Computed values

compound & symmetry & case & theory & result & measured \\
\hline
Co2Ni2PbGe & P3m1 & at 5 GPa & PET-MAD-S 1.6 (machine-learned potential) & cell volume per atom 13 Å^3/atom & - \\
Ga3Al2N5 & R3m & - & HSE & calculated lowest direct band-gap energy E$_{dir}$ 3.641 eV & Al0.4Ga0.6N (alloy, wurtzite, P63mc): band gap = 4.22 eV (film, 295 K, optical transmission) \\
Na$_2$Au$_2$TeSe & P4mm & under 0.5 GPa pressure & r²SCAN & lowest zone-center optical phonon frequency (negative if imaginary) -76.67 cm-1 & - \\
WMoSe$_4$ & P-3m1 & +1.5% biaxial strain parallel to (0001) & PET-OMAD-S+D3(BJ) (machine-learned potential) & cell volume per atom 19 Å^3/atom & - \\